DFT results

Rb2CdGeS4 [#82] by HSE06 => lowest optical phonon at the zone centre (negative if imaginary) 46.29 cm⁻¹
CaH4O2BrCl [#44] by MS1 => formation energy -1.49 eV/atom
HfTiGe2C4 [P3m1] by AM05 => volume 13.3 Å³/atom
Fe3CoMn2 [#123], at 10 gigapascals by MEAM (force field) (remark: without LO-TO splitting) => highest zone-center phonon 293 cm-1
Cs2HSeI [#11] by TASK (remark: doubtful) => electron effective mass 1.01 m_e
Au2AgGa [#139], same cell size and shape as Pt2AgGa by r²SCAN (remark: doubtful) => mean Fermi velocity 12.65 10⁵ m/s
RbNaAl2Si2 [#99] by PBEsol => volume 24.6 Å³/atom
Ir4P4TeS3 [R3] by r²SCAN => formation energy -0.73 eV/atom
Y3GaN [#221] by r²SCAN => formation energy -1.15 eV/atom
CaMnTe2O8 [#12] by HSE06 => volume 14.1 Å³/atom
InGa3AsP3 [R3m] by HSE12 => theoretical band gap 1.92 eV
trigonal BaSi2, +1.5% (10-10) biaxial strain, out-of-plane dimension fixed by HSE06 => density of states within about 0.2 eV of the Fermi level 0.187 states/eV per atom, mean Fermi velocity 6.052 10⁵ m/s, energy relative to the unstrained cell 4.460 meV/atom, mean in-plane stress, positive in tension 1.867 GPa
cotunnite-type CaF2 by PBEsol => mean electronic relative permittivity 2.480, long-wavelength refractive index (mean over directions) 1.575 [experimental value: CaF2 (fluorite): refractive index = 1.434 (single crystal, average index); CaF2 (fluorite, Fm-3m): electronic permittivity = 2.06 (above 10^12 Hz)]
LaAlGa2O6 [R-3] by r²SCAN => density 5.366 g/cm³, mean distance to the nearest neighbour 1.966 Å, lattice constant a 5.024 Å, lattice constant c 17.05 Å, mean distance from the Ga site to its 3 nearest neighbours 1.911 Å
InGa3AlSb5 [R3m], +1% biaxial strain in the (0001) plane by PET-OMat-S (machine-learned potential) => energy relative to the unstrained cell 1.765 meV/atom, mean in-plane stress, positive in tension 0.884 GPa
Ge2In2S5 [P-3m1] by LDA => volume 20.2 Å³/atom
CdAlSbSe [#160] by MS2 => formation energy -0.44 eV/atom
Be2Zn3Se5 [R3m] by r²SCAN (remark: without LO-TO splitting) => highest zone-center phonon 546 cm-1
CdPtSn [#216] by LDA => density of states within about 0.2 eV of the Fermi level 0.390 states/eV per atom, mean Fermi velocity 10.76 10⁵ m/s, shear modulus (Hill average) 26.29 GPa, Young's modulus (Hill average) 73.48 GPa, elastic constant C11 151.2 GPa, elastic constant C12 103.7 GPa
La2PtS [#166] by PET-OMat-S (machine-learned potential) => bulk modulus 63 GPa
RbAg3Te2 [P-3m1], +1.6% biaxial strain in the (0001) plane, other dimensions held by r2SCAN+D4 => lowest optical phonon at the zone centre (negative if imaginary) 37.11 cm⁻¹, mean electronic relative permittivity 5.119, long-wavelength refractive index (mean over directions) 2.263, birefringence (extraordinary less ordinary index) -0.132
Mg2AuGaSe4 [#121], at 8 gigapascals by r²SCAN => lowest optical phonon at the zone centre (negative if imaginary) -33.98 cm⁻¹
S [#63], at 2 gigapascals by rVV10 (remark: without LO-TO splitting) => highest zone-center phonon 704 cm-1 [experimental value: S (Fddd) at ambient pressure: highest zone-centre phonon = 477 cm⁻¹ (the highest of the modes with A_g symmetry, below 20 K, by vibrational spectroscopy)]
Cu2MnSiS3Te [#8] by r²SCAN (remark: not the ground state) => lowest optical phonon at the zone centre (negative if imaginary) 60.00 cm⁻¹